DFT results

SevenNet-l3i5 (machine-learned potential) run on Rh4Zn3Al (I4/mmm, #139) finished: C44 = 79.75 GPa, Hill-averaged Poisson ratio = 0.366, longitudinal sound velocity v_l (polycrystalline) = 5.191 km s⁻¹, transverse wave speed c_T in a polycrystalline solid = 2.382 km s⁻¹, elastic-constant Debye temperature T_D = 332.8 K
HSEsol run on ordered Mg0.5Zn1.5Pt (Cmmm, #65) finished: volume = 16 Å^3/atom
CHGNet 0.3.0 (machine-learned potential) run on zinc-blende ZnSe (F-43m), +0.75% uniaxial strain along [110] finished: volume = 24 Å^3/atom; vs measured: unstrained ZnSe (F-43m): volume = 22.55 Å³/atom (diffraction)
HSE06 run on LuZnGa2 (P4/mmm, #123) finished: bulk modulus B_0 = 76 GPa
r²SCAN+D3(BJ) run on InTe (P-6m2, #187) finished: lowest zone-center optical phonon frequency (negative if imaginary) = 16.04 cm^-1, orientation-averaged phonon thermal conductivity at 300 K = 5.223 W/m-K, κ_L (⊥ c, 300 K) = 7.329 W/m-K, lattice thermal conductivity in the c direction at 300 K = 1.012 W/m-K, mean phonon thermal conductivity κ_ph at 300 K, excluding phonon-isotope scattering = 5.306 W/m-K; vs measured: InTe (I4/mcm): thermal conductivity = 1 W/(m K) (300 K), thermal conductivity = 1.2 W/(m K) (single crystal, along c, 300 K, less the electrons' part, PPMS thermal transport option)
PBEsol run on Ca2Sn4Se5S (Cmmm, #65) finished: transverse wave speed c_T in a polycrystalline solid = 2.393 km s⁻¹, elastic-constant Debye temperature T_D = 268.5 K
PBEsol+DMFT run on TaMoCuPt (Pmmm, #47), on the lattice of TaMoIrPt finished: calculated band gap = 0.0 eV
PBEsol run on La2RhSe (P4/mmm, #123) finished: C13 = 47.68 GPa, C33 = 134.0 GPa, C44 = 24.94 GPa, Hill-averaged Poisson ratio = 0.338, longitudinal sound velocity v_l (polycrystalline) = 3.891 km s⁻¹, transverse wave speed c_T in a polycrystalline solid = 1.927 km s⁻¹
WC run on Mg2CoZn3 (R-3m, #166) finished: electronic DOS in a window of about ±0.4 eV centered on the Fermi energy = 0.473 states/eV per atom
PBEsol run on LaPt4Zn (F-43m, #216) finished: volume = 18 Å^3/atom
PET-OMat-S (machine-learned potential) run on MnPtF6 (R-3, #148), +1% uniaxial strain along [11-20] finished: volume = 14 Å^3/atom; vs measured: unstrained MnPtF6 (R-3): volume = 13.30 Å³/atom (diffraction)
CHGNet 0.3.0 (machine-learned potential) run on Mn2CoAl (F-43m), +4.5% shear strain between [110] and [001] finished: strain energy E_s = 4.512 meV atom⁻¹, τ = 2.280 GPa
r²SCAN+SOC run on Nb2InC (R3m, #160) finished: volume = 16 Å^3/atom
PBEsol run on CsGaGeBrCl5 (P1, #1), on the lattice of RbGaGeBrCl5 finished: static dielectric constant ε_0 = 13
PBEsol run on NbMoN (P4/nmm, #129) finished: lowest zone-center optical phonon frequency (negative if imaginary) = 142.4 cm^-1
r2SCAN run on TiAu3 (P4/mmm, #123) finished: volume = 17 Å^3/atom
r²SCAN+D3(BJ) run on AgScSnO4 (I-4, #82) finished: volume = 18 Å^3/atom
SG4 run on wurtzite BeO (P63mc, #186), +2% uniaxial strain along [1-100] (remark: without LO-TO splitting) finished: top zone-centre optical mode = 860 cm^-1; vs measured: unstrained BeO (bromellite, P63mc): highest zone-centre phonon = 1097 cm⁻¹ (Raman)
PET-OMAD-S (machine-learned potential) run on PbSi2Ge3 (Imm2) finished: bulk modulus B_0 = 59 GPa
HSE06 run on Ca3Hf2ZrN6 (C2/m, #12) finished: calculated band gap = 1.4 eV
r2SCAN run on Ga2AlInAs3Sb (Cm), +1% biaxial strain in the (100) plane finished: volume = 26 Å^3/atom
r2SCAN run on NbNi (P4/mmm, #123), on the lattice of VNi finished: electronic DOS in a window of about ±0.2 eV centered on the Fermi energy = 0.595 states/eV per atom, average v_F = 5.893 10⁵ m/s, largest local spin magnetic moment μ_spin = 0.000 Bohr magnetons
PBEsol run on LaPdAgGa2 (I-4m2, #119) finished: volume = 20 Å^3/atom
MEAM (force field) run on MnFe2 (Cmcm, #63), -1.2% biaxial strain in the (100) plane finished: lowest zone-center optical phonon frequency (negative if imaginary) = 89.70 cm^-1